Computed values

[r2SCAN] NaEuTi2O6 (R3): largest site-resolved magnetic moment = 5.93 μ_B, net magnetization = 0.58 T, energetic preference for ferromagnetism over the lowest-lying alternative ordering = 2 meV per magnetic atom
[r²SCAN+rVV10] beta-Pb3(PO4)2 (R-3m): formation energy = -2.10 eV atom⁻¹; vs lab value: Pb3(PO4)2 (C2/c): formation enthalpy = -620.3 kcal/mol (single crystal, 298 K)
[r2SCAN] LaCoSi (P4/nmm): magnetization M = 0.00 μB per atom
[r²SCAN+rVV10] TlAuSe (Pmma): formation energy = -0.28 eV atom⁻¹
[r2SCAN] Yb2ZrS4 (Cmmm): Debye-averaged speed of sound = 2.93 km s⁻¹, fastest elastic wave speed in any crystal direction = 4.82 km s⁻¹, minimum acoustic velocity v_min over all propagation directions = 2.32 km s⁻¹, Zac (polycrystalline) = 24.8 MRayl, Cahill minimum thermal conductivity κ_min at 300 K = 0.62 W m⁻¹ K⁻¹
[r2SCAN] U2NiSi3 (Fmmm): ρ = 9.15 g cm⁻³, energy above the convex hull of competing phases = 14 meV per atom, cohesive energy = 5.50 eV atom⁻¹, N(EF) = 0.74 per eV per atom
[r2SCAN] Li2B11C3 (Cm): ρ = 2.50 g cm⁻³, cohesive energy = 5.98 eV atom⁻¹, N(EF) = 0.096 per eV per atom
[r2SCAN] NiSO4 (Cmcm): atomic volume = 10.6 Å³/atom; vs lab value: volume = 10.68 Å³/atom (diffraction)
[r2SCAN] Zr2AlSi (P21/m), no spin: cohesive energy = 5.66 eV atom⁻¹, N(EF) = 0.45 per eV per atom
[r2SCAN] SrHg(CO3)2 (P2_1/c): computed smallest direct gap = 3.63 eV
[PBE] ScGaN2 (P3m1): atomic volume = 13.2 Å³/atom
[PBE] GdPS (Pnma): ρ = 6.03 g cm⁻³, energy above the convex hull of competing phases = 17 meV per atom, cohesive energy = 4.99 eV atom⁻¹, N(EF) = 0.00 per eV per atom
[HSE06] Lu3AlO6 (R3): computed smallest direct gap = 6.17 eV
[r2SCAN] LuZrTaO6 (Pmn2_1): atomic volume = 11.6 Å³/atom
[r2SCAN] LaZnGa (P63mc): atomic volume = 23.2 Å³/atom
[r²SCAN+U] La2CoFeO6 (C2/m): ρ = 6.84 g cm⁻³
[r2SCAN] CsCo2(PO4)2 (I-4): largest site-resolved magnetic moment = 2.68 μ_B, net magnetization = 0.00 T, energetic preference for ferromagnetism over the lowest-lying alternative ordering = -7 meV per magnetic atom
[r2SCAN] CrGeO4 (I4_1md): ρ = 5.58 g cm⁻³, energy above the convex hull of competing phases = 26 meV per atom, cohesive energy = 5.10 eV atom⁻¹, N(EF) = 0.09 per eV per atom
[r²SCAN+rVV10] LaAgHgAs2 (P3m1): magnetization M = 0.00 μB per atom
[HSE06] Li6Zn3P4S16 (P1): computed smallest direct gap = 3.75 eV
[HSE06] BaAgP (P-6m2): formation energy = -0.82 eV atom⁻¹
[r²SCAN+rVV10] GaRuO4 (I41md): ρ = 6.35 g cm⁻³, energy above the convex hull of competing phases = 1 meV per atom, cohesive energy = 5.04 eV atom⁻¹
[r²SCAN+U+rVV10] RbVWCl6 (Cm): formation energy = -1.49 eV atom⁻¹
[r2SCAN] Li3NO4 (Pmn2_1): magnetization M = 0.00 μB per atom
[r²SCAN+rVV10] CsK4CuSb2 (R-3m), NSP calculation: atomic volume = 36.3 Å³/atom
[r2SCAN] TaReFe2B2 (Pmn2_1): atomic volume = 10.6 Å³/atom
[HSE06] CdGa4Sb4Se (R3m): computed smallest direct gap = 0.80 eV
[GW (G0W0@r²SCAN)] RbGaH2 (Cmcm): computed VBM–CBM gap = 2.07 eV
[r²SCAN+D4] PS4 (P1): ρ = 2.10 g cm⁻³
[r2SCAN] KNaGeB3 (R-3m): ρ = 2.62 g cm⁻³, energy above the convex hull of competing phases = 80 meV per atom, cohesive energy = 4.15 eV atom⁻¹
[PBE] YCuSi (P6_3/mmc): shear modulus = 58 GPa, modulus of elasticity in tension = 145 GPa
[PBE] AgVO3 (Cmme): ρ = 3.06 g cm⁻³, cohesive energy = 5.15 eV atom⁻¹; vs lab value: AgVO3 (orthorhombic): density = 5200 kg/m³